First-principles data

- Ta2NbW5 (P-4m2, #115): revTPSS average volume per atom 16.4 Å³ per atom
- Ba6NaCd2In3 (Immm, #71), (010) biaxial strain, ε = +1%: PET-OMAD-S (machine-learned potential) (remark: without LO-TO splitting) maximum zone-center phonon frequency (no LO-TO splitting) 118 1/cm
- CsBrF2 (R-3m, #166): PET-MAD-S 1.6 (machine-learned potential) (remark: doubtful: it relaxed to a cell whose proportions differ from the given one's by over 8%) elastic stiffness c11 23.02 GPa, elastic stiffness c12 15.71 GPa, elastic stiffness c13 13.74 GPa, elastic stiffness c33 8.29 GPa, elastic stiffness c44 -2.70 GPa
- Zr3NbAg2 (P4/mmm, #123): DFT-r2SCAN c-axis resistivity scaling figure of merit (ρ0λ) 17.73 10⁻¹⁶ Ω m²
- ScHOSe (P2_1/m, #11): BLYP direction-averaged optical dielectric constant 7.012, static refractive index n(0) averaged over directions 2.648
- Fe2CoPd3 (P2/m): DFT-PBEsol average volume per atom 13.0 Å³ per atom
- AsPO4 (Cmcm, #63): DFT-PBEsol direction-averaged optical dielectric constant 3.817, static refractive index n(0) averaged over directions 1.954
- BaAuAl2Ge (I4mm, #107): DFT-HSE06 density of states within about 0.2 eV of the Fermi energy 0.268 states/eV per atom
- GaN, +2.4% uniaxial deformation along [1-100], cell otherwise fixed: GFN1-xTB (tight binding) E(ε) − E(0) 3.959 meV/atom, uniaxial stress (tension positive) 3.998 GPa
- BaGaSi (P-6m2, #187): PET-OMat-S (machine-learned potential) average volume per atom 27.3 Å³ per atom
- Ca2In4S7O (R3m, #160): DFT-HSE06 calculated E_gap 2.18 eV
- CdTl2SiSe4 (I-42m, #121), in the MgTl2SiSe4 lattice: DD-RSH-CAM+SOC calculated smallest valence-to-conduction band gap at the same k-point 1.253 eV
- ordered Mg0.5Zn0.5S0.5Se0.25Te0.25 (Pm, #6): DFT-PBEsol average volume per atom 23.9 Å³ per atom
- Cs2MgI3Cl (Immm, #71): DFT-PBEsol direction-averaged optical dielectric constant 3.400, static refractive index n(0) averaged over directions 1.844
- ZrSiCSn (P3m1, #156): DFT-PBEsol average volume per atom 18.7 Å³ per atom
- hcp Pd (P63/mmc): LDA (VWN) calculated E_gap 0.00 eV; vs experiment: Pd (phase not stated): band gap 0 eV (a metal, no gap)
- ordered In0.5Al0.5P0.25Sb0.5As0.25 (C2, #5): DFT-r2SCAN lowest ω_opt(Γ) (< 0 if imaginary) 63.11 1/cm
- KSr2O6I (R-3, #148), (11-20) biaxial strain, ε = +0.75%: DFT-r2SCAN E(ε) − E(0) 0.535 meV/atom, mean biaxial stress (tension positive) 0.736 GPa
- Ra2YSbO6 (Fm-3m, #225): DFT-PBEsol E_form -2.70 eV per atom
- Cs2SbOF5 (I4mm): DFT-PBEsol (remark: doubtful) hole eff. mass (directional harmonic avg.) 3.223 m_e
- KSnFI2 (P2_1/m, #11): DFT (LDA) calculated smallest valence-to-conduction band gap at the same k-point 2.466 eV
- Li2TlAlSe4 (I-4, #82): DFT-r2SCAN average volume per atom 25.2 Å³ per atom
- FePd (I4_1/amd, #141), (001) biaxial strain, ε = -0.5%: DFT-PBEsol density of states within about 0.2 eV of the Fermi energy 1.017 states/eV per atom, mean Fermi speed 2.857 10⁵ m/s, electron spin polarization in an energy window around EF -73.06 %, largest local spin magnetic moment μ_spin 2.946 Bohr magnetons, E(ε) − E(0) 0.495 meV/atom, mean biaxial stress (tension positive) -1.262 GPa; vs experiment: unstrained FePd (CuAuI type, P4/mmm): ordered moment 2.85 μB (for Fe)
- SnBr2 (C2/m, #12), in the SnCl2 lattice: rVV10 calculated E_gap 1.25 eV; vs experiment: unstrained SnBr2 (Pnma): band gap 3.5 eV (single crystal, 300 K, optical absorption)